{"compound": "YPd₂Al", "space_group": "P6₃/mmc, hexagonal", "method": "r2SCAN", "lattice constant a [Å]": 4.347, "lattice constant c [Å]": 9.150, "experiment": "a = 4.339, c = 9.105 Å (single crystal, single-crystal X-ray diffraction)"}
{"compound": "Al₃PSb₂", "space_group": "P3m1, trigonal", "system": "neutral missing Sb atom (site 2 of 4), 36-atom cell, μi = μi(pure element)", "method": "SevenNet-0 (machine-learned potential)", "remark": "doubtful", "formation energy [eV]": 2.21}
{"compound": "MnNi₂Cu", "space_group": "I4/mmm, tetragonal", "method": "r2SCAN", "density of states within about 0.2 eV of the Fermi level [states/eV per atom]": 0.524, "mean Fermi velocity [10⁵ m/s]": 4.319, "spin polarisation near the Fermi level [%]": -24.16, "largest spin moment on one atom [μB]": 3.646}
{"compound": "potassium calcium bromide(101̄1)", "space_group": "R3̄, rhombohedral", "system": "d_slab = 12.5 Å", "method": "TM", "electron affinity [eV]": 1.98}
{"compound": "scheelite-type CaMoO4", "space_group": "I41/a", "system": "Mg substituting for Ca, 1 in 8", "method": "DD-RSH-CAM", "calculated widest gap near the Fermi level [eV]": 6.329, "calculated gap between filled and empty levels [eV]": 6.329, "experiment": "undoped CaMoO4 (I41/a): band gap 3.87 eV (powder, optical band gap)"}
{"compound": "Mn₄IrCoSi₂", "space_group": "P4̄m2, tetragonal", "system": "substitutional Rh impurity at the Ir site, 1-in-4 replacement", "method": "r2SCAN", "remark": "doubtful", "density of states within about 0.4 eV of the Fermi level [states/eV per atom]": 0.526, "spin polarisation near the Fermi level [%]": 34.05, "net spin moment of the cell [μB]": 19.4, "largest spin moment on one atom [μB]": 3.325}
{"compound": "Ti₃PdNi₂(1 1 0)", "space_group": "P4/mmm, tetragonal", "system": "d_slab = 7.9 Å", "method": "vdW-DF2", "density of states within about 0.2 eV of the Fermi level [states/eV per atom]": 1.289}
{"compound": "TiTaW₂(1 1 0)", "space_group": "F4̄3m, cubic", "system": "d_slab = 4.5 Å", "method": "N12", "calculated band gap [eV]": 0.00}
{"compound": "Sr₃SiO", "space_group": "Pnma, orthorhombic", "system": "substitutional Ge impurity at the Si site, 1-in-8 replacement", "method": "HSE06", "calculated widest gap near the Fermi level [eV]": 0.881, "calculated gap between filled and empty levels [eV]": 0.881, "experiment": "Sr3SiO (Pnma): optical gap 0.84 eV (from a Tauc plot for a direct gap, at room temperature, by diffuse reflectance, on a pressed powder)"}
{"compound": "Y4CoCu3", "space_group": "Pmm2", "system": "Fe substituting for Cu (site 3 of 3), 1 in 12", "method": "MACE-MPA-0 (machine-learned potential)", "substitution energy [eV]": 0.77}
{"compound": "Pt3Pd3Ge2Si", "space_group": "P-6", "method": "PBEsol", "elastic constant C33 [GPa]": 207.0, "elastic constant C44 [GPa]": 83.85, "Poisson's ratio (Hill average)": 0.389}
{"compound": "Mg₃Cd₂HgS₆", "space_group": "P3m1, trigonal", "method": "r2SCAN", "calculated widest gap near the Fermi level [eV]": 1.502, "calculated gap between filled and empty levels [eV]": 1.502}